Computed values

cubic TlRhNbLi in F4̄3m / BLYP / bulk modulus B 116 GPa
NbSn2Te3SSe2 in Cm / HSE12s+SOC / calculated electronic band gap 0.00 eV
monoclinic AlCuRh₂ in P2/m / MACE-MPA-0 (machine-learned potential) / volume 13.6 Å³ per atom
triclinic Sn₂Cu₄Ba₂SeS₅Te₂ in P1 / PET-OMat-S+D3(BJ) (machine-learned potential) / G_H 16.99 GPa / aggregate Young's modulus Y (VRH) 44.35 GPa / ν (Hill average) 0.305 / aggregate compressional wave velocity V_P 3.412 km/s / isotropic aggregate V_S 1.807 km/s / θ_D from elastic constants 205.3 K
tetragonal CdSrK₂Sb₂ in P4̄m2 / HSE06 hybrid DFT (remark: doubtful) / harmonic mean of the directional hole effective masses 0.365 m_e
hexagonal arsenic monosulfide (AsS) in P6₃mc / rev-vdW-DF2 / volume 24.4 Å³ per atom; vs experiment: AsS (P21/c): volume 24.90 Å³/atom (293 K, diffraction)
beta-CdUO₄ / PET-MAD-S 1.6 (machine-learned potential) / volume 14.2 Å³ per atom; vs experiment: volume 14.09 Å³/atom (diffraction)
Ta2RuC in P63/mmc, at 15 GPa / DFT (PBEsol) / calculated electronic band gap 0.00 eV